DFT results

Hf₂P₃I₃ in Pm, No. 6 (+0.8% biaxial strain in the (001) plane) was studied in PBE+D3(BJ), where its first-shell Hf bond distance (max.) equals 2.567 angstrom and its ε⊥ (normal to the (001) plane) equals -0.651 %.

zinc blende indium arsenide in F4̄3m, No. 216 (+5.4% shear strain between [001] and [110]) was studied in HSE06 (remark: doubtful: the gap is so narrow that the bands may be crossed or inverted), where its theoretical energy gap equals 0.05 eV. Experiment gives unstrained InAs (F-43m) a band gap of 0.36 eV.

TaNb₂N₃ in P3̄m1, No. 164 (at 7.5 GPa) was studied in vdW-DF, where its density of states within about 0.2 eV of the Fermi energy equals 0.443 states/eV per atom.

fluorite-type tin dioxide in Fm3̄m, No. 225 was studied in WC (remark: doubtful: the gap is so narrow that the bands may be crossed or inverted), where its theoretical lowest direct band-gap energy E_dir equals 1.435 eV. Experiment gives SnO2 (P42/mnm) a band gap of 3.6 eV (n-type).